DFT results

monoclinic Pb3Ti2SnO9 (Cm) was studied in mBJ, where its mh* (harmonic average over directions) equals 0.789 m₀.
cattierite (cobalt disulfide) was studied in AM05, where its density of states within about 0.4 eV of the Fermi energy equals 0.575 states/eV per atom, its spin polarisation near the Fermi level equals 26.42 % and its maximum site-projected spin moment equals 0.898 Bohr magnetons. In the lab, CoS2 (Pa-3) shows an ordered moment of 0.85 μB (for Co, neutron diffraction).
monoclinic Ge2N2O (Cc) (+1% axial strain along [010] at fixed cross-section) was studied in r2SCAN, where its theoretical direct band gap equals 3.127 eV.
monoclinic WRu3O8 (P2/m) (+3% equibiaxial strain in (001)) was studied in PET-MAD-S 1.6 (machine-learned potential), where its average volume per atom equals 10.9 A^3/atom.
Within PBEsol, monoclinic YAlSi2O7 (C2) is found to have a theoretical energy band gap of 4.83 eV.
orthorhombic CsNiHfF7 (Cmcm) was studied in PBE+U, where its E_f equals -3.42 eV/atom.
trigonal Cs2PtC2 (P-3m1) (+1.5% [0001] uniaxial strain) was studied in SCAN (remark: doubtful), where its mh* (harmonic average over directions) equals 0.401 m₀.
Within PBE, spinel tin nitride (Fd-3m) is found to have a G_Hill of 93.64 GPa, a Young's modulus (Voigt–Reuss–Hill average) of 228.6 GPa, a C11 of 217.9 GPa, a C12 of 95.58 GPa and a C44 of 124.6 GPa. When it is measured, the shear modulus is 64 GPa (γ, spinel, nanoindentation).
Within PBE+D3(BJ), hexagonal bismuth tellurochloride (P6_3mc) (-1% equibiaxial strain in (0001)) is found to have a lattice parameter a of 4.202 Å, a c of 12.59 Å, a volumetric mass density of 6.417 g/cc, an average nearest-neighbor distance of 2.985 Å, a shortest Bi–neighbor distance in the first coordination shell of 2.972 Å and a maximum first-shell Bi–neighbour separation r_max of 3.011 Å. Experiment gives unstrained BiTeCl (P63mc) a = 4.241 Å.
monoclinic magnesium metasilicate (C2/m) (+3% equibiaxial strain in (001)) was studied in PET-MAD-S 1.6 (machine-learned potential), where its average volume per atom equals 10.5 A^3/atom. Experiment gives unstrained MgSiO3 (Pbca) a volume of 10.39 Å³/atom (diffraction).
cubic Cu2NiSn (F-43m) (pressure: 10 GPa) was studied in PET-OMat-S (machine-learned potential), where its average volume per atom equals 13.0 A^3/atom. In the lab, Cu2NiSn (Fm-3m) at ambient pressure shows a volume of 13.26 Å³/atom (diffraction).
Within PET-OMAD-S (machine-learned potential), Ge3N4 (P31c) (-2.4% biaxial strain in the (0001) plane, other dimensions held) is found to have a strain energy per atom of 18.98 meV per atom and an average in-plane stress (σxx + σyy)/2 (tensile > 0) of -10.59 GPa.
rhombohedral Ge3Si7 (R3m) was studied in Tersoff (force field), where its C44 equals 47.81 GPa.
Within LDA, rhombohedral PbSn (R-3m) (+3% equibiaxial strain in (10-10)) (remark: without LO-TO splitting) is found to have a top zone-centre optical mode of 87 cm^-1.
monoclinic ZrGeSi4N8 (Pm) (+2% [001] uniaxial strain) was studied in HSE06@PBE, where its theoretical energy band gap equals 3.79 eV.
Within HSE06, cubic copper(I) oxide (Pn-3m) is found to have a theoretical energy band gap of 1.78 eV. When it is measured, the band gap is 2.17 eV (0 K, direct).
Within PW91, cubic aluminum antimonide (F-43m) is found to have an average volume per atom of 30.2 A^3/atom. Experiment gives it a volume of 28.86 Å³/atom (diffraction).
cubic nickel disilicide (Fm-3m) was studied in PBEsol, where its density of states within about 0.2 eV of the Fermi energy equals 0.298 states/eV per atom and its mean carrier speed at the Fermi energy equals 6.649 10⁵ m/s.
Within LDA, trigonal GeSi3C3Sn (P3m1) is found to have a density of states within about 0.2 eV of the Fermi energy of 0.250 states/eV per atom.
A 2D sheet of germanium telluride (ε_biax = -1.5% in plane) was studied in PBEsol, where its EA equals 3.51 eV.
Within SevenNet-0 (machine-learned potential), In3Al2BP6 (Cm) (remark: without LO-TO splitting) is found to have a top zone-centre optical mode of 560 cm^-1.
Within rev-vdW-DF2, PdSe2 (P-3m1) (on the lattice of PdTe2) is found to have a theoretical energy band gap of 0.00 eV. As measured, unstrained PdSe2 (layered pentagonal, Pbca) has a band gap of 0.49 eV (300 K, photoconductor spectral response).
zinc blende germanium carbide (F-43m) was studied in PBE0@PBE, where its theoretical direct band gap equals 5.248 eV.
Within PBE, Mn3O4 (I41/amd) (-2.25% uniaxial strain along [001], other dimensions held) (remark: not the ground state) is found to have an average nearest-neighbor distance of 1.962 Å, a shortest O–neighbor distance in the first coordination shell of 1.952 Å and a maximum first-shell O–neighbour separation r_max of 2.021 Å.